First-principles data

PBEsol run on rhombohedral perovskite LaGaO3, (0001) in-plane biaxial strain of +0.75% finished: mean atomic volume = 11.8 Å³/atom; vs experiment: unstrained LaGaO3 (R-3c): volume 11.91 Å³/atom (diffraction)
HSE06@PBE run on In3GaP2As2 (Cm), -1% uniaxial strain along [010] finished: calculated lowest direct bandgap = 0.827 eV
PBE run on Ba1 O6 Sc2 Sn1 (R32, no. 155) finished: calculated lowest direct bandgap = 1.261 eV
PBE run on CoNiAl2 (P4/mmm), -2.4% biaxial strain in the (110) plane (remark: doubtful) finished: direction-averaged in-plane stress σ_ip (positive for tension) = -1.373 GPa
LDA run on Mo2S3Se (P-3m1), +1% biaxial strain in the (0001) plane finished: electron effective mass m* = 0.69 m0
SCAN run on Ta4ZrCN4 (R3m), at 7.5 GPa finished: N(E) within ~0.2 eV of E_F = 0.377 states/eV per atom
LDA run on Al1 In1 N4 Sc2 (P2/m, no. 10), (001) in-plane biaxial strain of -0.5% finished: E(ε) − E(0) = 0.940 meV/atom, direction-averaged in-plane stress σ_ip (positive for tension) = -2.600 GPa
WC run on Ge2SSe, sheet, +1% biaxial strain in its plane finished: E(ε) − E(0) = 1.727 meV/atom, mean in-plane stress (σ_xx + σ_yy)/2 (negative in compression) = 0.669 N/m
SevenNet-l3i5 (machine-learned potential) run on Ge1 Si3 W2 (Pm, no. 6) finished: Voigt–Reuss–Hill shear modulus = 95.97 GPa, E_Hill = 251.3 GPa, Poisson's ratio (Voigt–Reuss–Hill average) = 0.309, aggregate compressional wave velocity V_P = 5.817 km/s, transverse acoustic velocity v_T in polycrystalline form = 3.057 km/s, Debye characteristic temperature from elastic data = 420.9 K
HSE06@PBE run on Mo1 S2 Se6 W3, ultrathin sheet, ε_biax = +1% in plane (remark: doubtful) finished: ionization potential (IP) = 5.61 eV
r2SCAN run on Hg3 Se1 Te2 (C222, no. 21) finished: mean atomic volume = 30.0 Å³/atom
LDA run on In1 Pd1 (Pm-3m, no. 221) finished: mean atomic volume = 16.5 Å³/atom